Calculated properties

At the LDA level, the (101) surface of RhZr2 [I4/mcm] (10.5 Å film) shows a work function of 4.0 eV.
According to optB88-vdW, the (010) surface of D011 Al3Ni (7.3 Å film) has a work function of 3.7 eV.
According to PBE+D3(BJ), a two-dimensional structure of PtHfS2Te2 [Pm] (2 layers) (remark: doubtful) has a work function of 4.5 eV.
At the PBEsol level, the (10-10) surface of CSi2 [P-3m1] (11.1 Å film) shows a work function of 4.8 eV.
At the optB88-vdW level, a (101) film of BaCu2As2 (about 8 Å thick (on the ordered crystal's own axes), with Sb for the outermost As) shows a work function of 4.8 eV.
At the PBE level, the (11-20) surface of NiAl [R-3m] (8.2 Å film) shows a work function of 4.3 eV. In the lab, NiAl (Pm-3m) shows a work function of 4.8 eV (single crystal, (110) face).
According to PBE+D4, the (001) surface of AgLi [I4_1/amd] (4.5 Å film) has a work function of 3.4 eV.
According to r²SCAN, the (10-10) surface of Al5Mo [P6_322] (8.5 Å film) has a work function of 4.1 eV.
According to PBEsol, the (001) surface of AgZr2 [I4/mmm] (6.0 Å film) has a work function of 3.8 eV.
According to PBEsol, the (110) surface of NiPdFeMn [P4mm] (7.6 Å film) has a work function of 4.5 eV.
According to PBE, a thin (10-10)-oriented layer of Li2Ca (about 11 Å thick, with Sr for the outermost Ca) has a work function of 2.5 eV.
According to PBEsol, the (010) surface of Cr2Nb2CN [P2_1/m] (6.1 Å film) has a work function of 3.9 eV.